DFT results

Task: estimate the GGA-PBE result for SnSiO$_4$ (P2$_1$/c).
Answer: mean atomic volume 10.2 Å³/atom

Task: estimate the GGA-PBEsol result for the (0001) face of Mn$_3$Sn (P6$_3$/mmc) (8.5 Å film).
Answer: surface formation energy 1.88 J m-2

Q: What does LDA give for a (10-10) film of ZrN (about 8 Å thick)?
A: The average DOS within approximately ±0.2 eV of the Fermi level is 0.391 states/eV per atom.

Q: What does LDA give for Ti2Te2P (R-3m)?
A: The average DOS within approximately ±0.2 eV of the Fermi level is 0.463 states/eV per atom.

Q: What does r²SCAN give for the (010) face of HfWO$_4$ (Cmmm) (10.5 Å film) (remark: doubtful: it includes the strain energy of another functional's geometry)?
A: The surface formation energy is 0.98 J m-2.

Q: What does GGA-PBEsol give for a neutral C monovacancy in Ti$_3$CN$_2$ (P$\bar{3}$m1) (48-atom cell)?
A: The average outward relaxation of the first-neighbor shell around the defect is 0.072 Å and the maximum atomic displacement in the host lattice is 0.075 Å.

Task: estimate the HSE result for Cd$_2$SSe (P3m1).
Answer: calculated max. energy gap near E$_F$ 1.716 eV and calculated E$_{gap}$ (HOMO-LUMO) 1.716 eV

Task: estimate the vdW-DF-cx result for the (100) face of cotunnite-type barium hydride (9.9 Å film).
Answer: CBM depth below vacuum 1.57 eV

Task: estimate the GGA-PBEsol result for the (110) face of MoB$_4$ (molybdenum tetraboride) (Immm) (10.1 Å film).
Answer: surface formation energy 2.29 J m-2

Q: What does GGA-PBE give for neutral Ge on the S site in a sheet of GeS (germanium monosulfide) (32-atom cell)?
A: The ionization potential (IP) is 4.91 eV.

Task: estimate the HSE06@PBE result for tetragonal lithium indium oxide.
Answer: calculated electronic band gap 3.33 eV
As measured, LiInO2 (I41/amd) has a band gap of 4.0 eV (tetragonal, powder, UV-vis diffuse reflectance).

Q: What does LDA give for the (100) face of tetragonal rutile vanadium dioxide (6.8 Å film)?
A: The average DOS within approximately ±0.2 eV of the Fermi level is 0.480 states/eV per atom, the electron spin polarization in an energy window around E$_F$ is 39.93 % and the max. atomic spin moment m$_s$ is 0.811 μ_B.

Task: estimate the PET-OMat-S (machine-learned potential) result for Co$_2$NiRhAg$_4$Cu$_8$ (P4mm).
Answer: formation energy from the elements 0.21 eV atom⁻¹

Task: estimate the GGA-PBEsol result for the (0001) face of β-silicon nitride (7.3 Å film).
Answer: ionization potential (IP) 5.83 eV

Q: What does WC give for SrCa$_2$PbO (P4/mmm)?
A: The formation energy from the elements is -1.69 eV atom⁻¹.

Q: What does GGA-PBE give for the (010) surface of Pt6STe5 (Cm) (17.5 Å film)?
A: The average DOS within approximately ±0.2 eV of the Fermi level is 0.440 states/eV per atom.